Simulation summary

Task: estimate the SevenNet-l3i5 (machine-learned potential) result for hcp Co in P63/mmc (-4.5% biaxial strain in the (0001) plane, other dimensions held).
Answer: total energy per atom referenced to zero strain 32.89 meV atom⁻¹ and ⟨σ∥⟩ (tension positive) -17.33 GPa

Task: estimate the DFT-PBE result for BiNbSe₄ in No. 8.
Answer: enthalpy of formation -0.44 eV atom⁻¹

Task: estimate the DFT-PBE result for a two-dimensional crystal of WHfS₃Se (fixed WMoS₃Se cell) (remark: doubtful).
Answer: work function φ 5.85 eV

Q: What does DFT-PBE give for Sn₃Si₇ in No. 160 (-2% (0001) biaxial strain) (remark: doubtful)?
A: The near-Fermi-level density of states (DOS, window half-width ≈ 0.2 eV) is 0.075 states/eV per atom.

Q: What does DFT (r2SCAN) give for InAlAsSb in No. 6?
A: The average volume per atom is 28.8 Å³ per atom.

Q: What does DFT (LDA) give for ZnGeO₂ in No. 36?
A: The enthalpy of formation is -1.39 eV atom⁻¹.

Q: What does DFT-PBE give for cubic gallium(III) nitride (remark: without LO-TO splitting)?
A: The highest phonon wavenumber at q = 0 (without LO–TO splitting) is 517 cm^-1.
In the lab, it shows a highest zone-centre phonon of 552 cm⁻¹.

Task: estimate the MACE-MPA-0+D3(BJ) (machine-learned potential) result for InAlPSb in R3m (+1% uniaxial strain along [11-20]).
Answer: total energy per atom referenced to zero strain 0.588 meV atom⁻¹ and tension-positive uniaxial stress 0.696 GPa

Q: What does WC give for InAl3N4 in P3m1 (remark: doubtful: it includes the strain energy of another functional's geometry)?
A: The enthalpy of formation is -1.06 eV atom⁻¹.

Task: estimate the DFT-PBEsol result for delta2-molybdenum mononitride (-0.5% (0001) biaxial strain).
Answer: strain perpendicular to the (0001) plane 0.305 %

Q: What does DFT-PBEsol give for Sc₂GaN₃ in No. 71 (+3.6% strain along [100], no Poisson relaxation) (remark: without LO-TO splitting)?
A: The highest phonon wavenumber at q = 0 (without LO–TO splitting) is 556 cm^-1.

Task: estimate the LAK result for titanium mononitride (TiN).
Answer: K0 276 GPa
Experimentally, it has a bulk modulus of 270 GPa (polycrystal, 298 K).

Q: What does DFT-PBE give for wurtzite indium(III) antimonide in No. 186 (+1.6% strain along [11̄00], no Poisson relaxation)?
A: The avg. NN distance rNN is 2.873 Å, the minimum first-shell distance around Sb is 2.873 Å and the longest Sb–neighbour distance in the first coordination sphere is 2.882 Å.

Q: What does MACE-MPA-0 (machine-learned potential) give for CoNi₃GeSi₃ in No. 6 (under +6.75% shear between [100] and [010])?
A: The total energy per atom referenced to zero strain is 21.40 meV atom⁻¹ and the tangential stress is 8.174 GPa.

Task: estimate the DFT-PBEsol result for CuInPI in No. 24 (+1.5% (100) biaxial strain).
Answer: average volume per atom 26.6 Å³ per atom

Q: What does PW91 give for Ag₃Sn in No. 225?
A: The near-Fermi-level density of states (DOS, window half-width ≈ 0.2 eV) is 0.230 states/eV per atom and the average electron speed at the Fermi level is 11.19 10⁵ m/s.

Task: estimate the PET-MAD-S 1.6 (machine-learned potential) result for TiAl3N4 in P-43m (remark: without LO-TO splitting).
Answer: highest phonon wavenumber at q = 0 (without LO–TO splitting) 744 cm^-1

Task: estimate the MACE-MPA-0 (machine-learned potential) result for In₅AlP₆ in No. 8 (under uniaxial strain of -1% in the [001] direction).
Answer: average volume per atom 25.5 Å³ per atom

Task: estimate the HSE03 result for a sheet of GeO.
Answer: electron affinity (EA) 3.07 eV

Q: What does GW (G0W0 from PBE) give for rock-salt cesium chloride in No. 225?
A: The calculated smallest valence-to-conduction band gap at the same k-point is 7.608 eV.
As measured, CsCl (Pm-3m) has a band gap of 8.3 eV.

Task: estimate the PBE+D3(BJ) result for ScVS₂Se₂ in No. 156.
Answer: near-Fermi-level density of states (DOS, window half-width ≈ 0.2 eV) 0.373 states/eV per atom, spin polarisation near the Fermi level -10.22 % and largest local spin magnetic moment μ_spin 0.778 μ_B

Q: What does DFT-PBEsol give for Ta₃V₇Ge₆ in No. 189?
A: The enthalpy of formation is -0.43 eV atom⁻¹.

Task: estimate the PET-OMat-S (machine-learned potential) result for PbFe₂TiO₆ in No. 146.
Answer: average volume per atom 11.9 Å³ per atom

Q: What does DFT-PBE give for cubic zirconium mononitride?
A: The stiffness matrix element C44 is 119.0 GPa, the Voigt-Reuss-Hill Poisson ratio ν_VRH is 0.253, the longitudinal acoustic velocity (polycrystalline average) is 7.931 km s⁻¹, the transverse sound velocity vt of the polycrystalline aggregate is 4.563 km s⁻¹ and the ΘD (elastic) is 657.0 K.
When it is measured, the C44 is 138 GPa (295 K, neutron scattering), the Poisson's ratio is 0.25 and the Debye temperature is 515 K (B1, calorimetric, computed per mole of metal atoms only, low-temperature specific heat).